Crystal, Symmetry, Case, Method, Remark, Computed band-gap energy [eV], lab value
LaS2, C2/m, -, PBEsol+SOC, -, 1.7, -
cubic MgSnTe, F4̄3m, in the MgPtTe lattice, HSE, -, 0.0, -
rhombohedral Nb₃ReS₈, R3m, -, PBEsol+SOC, -, 0.2, -
HfTaW2Mo4, P4/mmm, -, HSE, -, 0.0, -
SnGe2C, R3m, -, BEEF-vdW, -, 0.0, -
CrVO4-type indium orthovanadate, -, ε_biax = -0.75% in the (100) plane, GGA-PBEsol, -, 3.1, -
Sn6Se5Te, C2/m, on the lattice of Pb6Se5Te, HISS+SOC, doubtful: the gap is so narrow that the bands may be crossed or inverted, 0.1, -
AlB4P5, R3m, -, MGGAC, -, 0.3, -
KLi2SbSe2S2, Fmm2, -, DD-PBE0, -, 3.3, -
wurtzite-stannite Cu₂CdSiS₄, -, pressurized to 10 GPa, r2SCAN+D3(BJ)-ATM, -, 1.9, "Cu2CdSiS4 (wurtz-stannite, Pmn21) at ambient pressure: band gap 2.45 eV (300 K, indirect)"
trigonal Ga₂BP₃, P3m1, ε_biax = -0.75% in the (0001) plane, HSE, -, 1.5, -
trigonal MgZn₂O₃, P3m1, -, r²SCAN, -, 1.8, "MgZn2O3 (alloy, P63mc): band gap 3.99 eV (film, optical transmission)"